crystal  space group  system  method  remark  result  lab value
Ga2Al5P7  #160  +1% uniaxial strain along [11-20]  PBEsol+D3  -  calculated bandgap 1.29 eV  -
RuWPtAl  F-43m  -  r2SCAN  -  calculated bandgap 0.00 eV  -
PdMoO4  #13  -  PBEsol  -  V/N 11.1 Å^3/atom  -
PdCu4  P42/m  -2.4% biaxial strain in the (001) plane  MEAM (force field)  -  V/N 11.9 Å^3/atom  unstrained PdCu4 (P42/m): volume 12.44 Å³/atom (diffraction)
Pt8Ge  I4/mmm  -  optB86b-vdW  -  formation energy -0.10 eV/atom  -
C10H10Cl2ZnN6O2  #2  -  r²SCAN+D3(BJ)-ATM  -  V/N 10.2 Å^3/atom  -
Li2BaCrO4  #121  spins up-up-down-down  r²SCAN+SOC  -  maximum atom-resolved spin moment 1.815 μB; largest absolute orbital contribution to an atom's magnetic moment 0.028 μB; ΔE relative to the FM-initialised state -0.294 meV per Cr atom  -
TiMoTaC3  #156  -3% uniaxial strain along [0001], other dimensions held  rSCAN  -  electronic DOS in a window of about ±0.2 eV centered on the Fermi energy 0.378 states/eV per atom  -
MgMnPt2N  #123  -  PBEsol  not the ground state; doubtful  electronic DOS in a window of about ±0.2 eV centered on the Fermi energy 0.611 states/eV per atom; spin polarisation near the Fermi level -1.72 %; maximum atom-resolved spin moment 2.909 μB; E_MCA (positive: easy axis, negative: easy plane) 1.106 meV atom⁻¹; E_MCA/V (easy axis positive) 13.05 MJ/m³; μ_orb of the most magnetic element 0.022 μB  -
Fe2Sb3  #167  -0.75% biaxial strain in the (0001) plane  HSE06  doubtful  V/N 22.0 Å^3/atom  -
Ca2CrN3  #2  -  r2SCAN  -  Debye temperature from elastic constants 545.0 K  -
dimorphite (As4S3)  -  -1% biaxial strain in the (001) plane  HSE06+D3  doubtful: the cell may not be fully relaxed  V/N 28.4 Å^3/atom  unstrained As4S3 (Pnma): volume 26.08 Å³/atom (diffraction)
PbLa2O4  Fd-3m  -  HSE06  -  formation energy -2.75 eV/atom  -
C28H16N2  #15  at 3 GPa  LDA  -  V/N 8.2 Å^3/atom  C28H16N2 (C2/c) at ambient pressure: volume 10.38 Å³/atom (190 K, diffraction)
ZrWGe  #129  -  r2SCAN  -  V/N 17.7 Å^3/atom  -
SnAu2H8  #2  -1.6% uniaxial strain along [100]  r²SCAN+D3(BJ)  -  elastic strain energy 0.386 meV atom⁻¹; tension-positive uniaxial stress -0.497 GPa  -